First-principles data

Formula	Symmetry	System	Theory	Remark	V/N [Å3/atom]	experiment
RbMgAsBr3Cl3	#1	-	LDA	-	29.5	-
TiMo2Si2C5	P3m1	-	r2SCAN	-	11.8	-
Cd2AlPO2	#36	-	PBEsol	-	16.7	-
tantalum diphosphide	#2	-	PET-OMAD-S (machine-learned potential)	-	15.6	-
PtNi2Ga	#123	-	MACE-MPA-0 (machine-learned potential)	-	12.9	-
TiNbSiC	#164	-	PBEsol	-	13.1	-
Sr2Ir2AlSi	#99	-	r2SCAN	-	23.8	-
AgIBr6	Fm-3m	-	SevenNet-0 (machine-learned potential)	-	41.7	-
manganese monogermanide	#191	-	PBEsol	-	14.5	-
Ga4SnSb2Te	#121	-	PBEsol+D3(BJ)	-	28.1	-
Nb2Re3	#12	-	r2SCAN	-	15.9	-
NiAg2SnTe4	I-42m	-	SevenNet-l3i5 (machine-learned potential)	-	30.6	-
PtCu3	#47	-	EAM (force field)	doubtful: it relaxed to a cell whose proportions differ from the given one's by over 8%	11.9	-
cadmium silicon diphosphide chalcopyrite	-	+1% biaxial strain in the (100) plane	SevenNet-l3i5 (machine-learned potential)	-	21.9	-
Al2GaSb3	#146	-	TPSS	-	29.7	-
orthorhombic lanthanum orthotantalate	-	+1.5% biaxial strain in the (100) plane	r²SCAN+SOC	-	14.0	unstrained LaTaO4 (Cmc21): volume = 13.63 Å³/atom (diffraction)
Ta2W3	#166	-	HSE06	-	16.5	-
LiSrZnF6	#149	-	WC	-	13.4	-
Cd3ZnSe3Te	#8	-	Stillinger-Weber (force field)	-	27.8	-
Au2PdSn	#160	-	PBEsol	-	19.5	-
TaNb3P3N	#8	-	PET-OMAD-S (machine-learned potential)	-	14.3	-
YSc2In2N5	#8	+3% biaxial strain in the (001) plane	PBEsol	-	12.8	-
K2CdBr2Cl2	#12	-2.25% biaxial strain in the (001) plane	MS0	-	30.4	-
Ru2CoAl3	#65	-	OFR2	-	12.6	-